DFT results

[PBEsol] Ni3Sn (P63/mmc), (0001) surface, 4.2 Å film: DOS within ~0.2 eV of EF = 1.424 states/eV per atom
[PBEsol] NbSSe (P3m1) (remark: doubtful): DOS within ~0.4 eV of EF = 0.687 states/eV per atom
[LDA] H2NiO2 (#164), two-dimensional crystal, 3 monolayers: ionization potential (IP) = 2.24 eV
[revPBE] TaRuCoAl (P4mm), (110) surface, 8.8 Å film (remark: doubtful: it includes the strain energy of another functional's geometry): E_surf = 1.78 J/m^2
[optB88-vdW] rock-salt lead monoselenide (#225): Voigt–Reuss–Hill shear modulus = 26.92 GPa, Young's modulus (Voigt–Reuss–Hill average) = 67.42 GPa, C11 = 112.3 GPa, C12 = 11.82 GPa, C44 = 17.26 GPa, VRH Poisson's ratio = 0.252 [expt.: shear modulus = 25.3 GPa (300 K, ultrasonic pulse-echo), Young's modulus = 64.3 GPa (polycrystal, PECS sintered, resonant ultrasound spectroscopy), C11 = 123.7 GPa (rock salt, 298 K), C12 = 19.7 GPa (rock salt, 77.4 K), C44 = 16 GPa (cubic), Poisson's ratio = 0.291 (isotropic average of measured elastic constants)]
[PBEsol] ordered Mg0.75Zn0.25Se0.5S0.5 (#123): calculated density = 4.068 g/cm^3, mean nearest-neighbor separation = 2.633 angstrom, unit-cell parameter a = 5.266 angstrom, cell parameter along the c axis = 5.305 angstrom, average bond length from S to its 6 closest atoms = 2.639 angstrom, average bond length from Se to its 6 closest atoms = 2.639 angstrom
[PW91] zinc-blende CdS (F-43m), (110) surface, 12.4 Å film (remark: doubtful: it includes the strain energy of another functional's geometry): E_surf = 0.36 J/m^2
[LDA] InScYN3 (#107): computed smallest valence-to-conduction band gap at the same k-point = 0.550 eV
[revPBE] SnIn (#194), (10-10) slab, 4.0-Å-thick slab (remark: doubtful): DOS within ~0.2 eV of EF = 0.716 states/eV per atom
[PBEsol] Al6Ni (#166), (11-20) slab, 4.2-Å-thick slab: work function = 4.34 eV
[PBEsol] NiPdGe2 (#31), (100) slab, 5.3-Å-thick slab: work function = 4.43 eV
[PBE] Cd2PI (P3m1), (11-20) surface, 8.7 Å film (remark: doubtful: it includes the strain energy of another functional's geometry): E_surf = 0.25 J/m^2
[PBE] SrCeO3 (P3m1), (11-20) surface, 9.6 Å film: ionization potential (IP) = 4.22 eV
[RPBE] cadmium tin diarsenide (CdSnAs2) (#166): DOS within ~0.4 eV of EF = 0.500 states/eV per atom
[optB88-vdW] ordered Hg0.8Zn0.2Te (#44), (100) slab, 4.5-Å-thick slab: computed band gap Eg = 1.84 eV
[PBEsol] Ge3Si2 (P1), As substituting for Ge (site 2 of 6), 1 in 18 (remark: doubtful): energy of substitution = 0.50 eV